Simulation summary

HSEsol run on Mn2Sb2Te5 in P-3m1, #164, spins alternating (10-11) planes finished: calculated lowest direct bandgap = 0.711 eV, largest on-site spin moment = 4.426 Bohr magnetons
optB88-vdW run on CdI2-type hafnium diselenide finished: calculated lowest direct bandgap = 1.534 eV [lab value: smallest direct gap = 2.02 eV (1T, reflectivity)]
PBE run on Bi2CrO6 in I-42m, #121 finished: calculated lowest direct bandgap = 2.461 eV
PBE0@PBE run on CdZn3Te4 in P3m1, #156, +1.2% biaxial strain in the (0001) plane finished: calculated lowest direct bandgap = 2.492 eV
PW91 run on Zr3TiO8 in P-4m2, #115 finished: calculated lowest direct bandgap = 2.336 eV
r2SCAN run on Mg2GaAl3O8 in C2/m, #12, -1.6% biaxial strain in the (100) plane finished: calculated lowest direct bandgap = 4.695 eV
HSE06@PBE run on GaBP2 in P3m1, #156, -1.6% biaxial strain in the (0001) plane finished: calculated lowest direct bandgap = 2.001 eV
GLLB-SC run on Sn3Ge3N8 in R3 finished: calculated lowest direct bandgap = 1.466 eV
r2SCAN run on actinium nitride (AcN) in P6_3mc, #186, +0.75% biaxial strain in the (0001) plane finished: calculated lowest direct bandgap = 0.944 eV
GW (G0W0 from PBE) run on w-BN in P63mc, +0.8% biaxial strain in the (11-20) plane finished: calculated lowest direct bandgap = 10.19 eV [lab value: BN (hexagonal (layered), P63/mmc): smallest direct gap = 6.42 eV (film, 300 K, photocurrent excitation spectroscopy)]
GW (G0W0 from PBE) run on antifluorite lithium selenide, +1.5% biaxial strain in the (110) plane, other dimensions held finished: calculated lowest direct bandgap = 4.791 eV
LAK run on In5Al2PAs6 in Imm2, #44 finished: calculated lowest direct bandgap = 1.240 eV
B3LYP run on Ga2AlBP4 in Cm, #8 finished: calculated lowest direct bandgap = 2.577 eV
PBEsol run on aluminum antimonate (AlSbO4) in P3_121, #152 finished: calculated lowest direct bandgap = 2.653 eV
HSE03 run on HfTiZr2O8 in I-42m finished: calculated lowest direct bandgap = 4.992 eV
WC run on Pb3Hg2Se5 in C2/m, #12 (remark: doubtful: the gap is so narrow that the bands may be crossed or inverted) finished: calculated lowest direct bandgap = 0.285 eV